Computed values

[PET-OMat-S+D3(BJ) (machine-learned potential)] tetragonal PbTiO3, -1.5% axial strain in the [110] direction (remark: doubtful: it relaxed to a cell whose proportions differ from the given one's by over 8%): strain energy per atom = 1.448 meV atom⁻¹, uniaxial stress (+ tensile, − compressive) = -2.094 GPa
[MACE-MPA-0 (machine-learned potential)] tetragonal perovskite SrRuO3 in I4/mcm, -1% equibiaxial strain in (001): average volume per atom = 12.4 Å3/atom; vs observed: unstrained SrRuO3 (Pnma): volume = 12.08 Å³/atom (diffraction)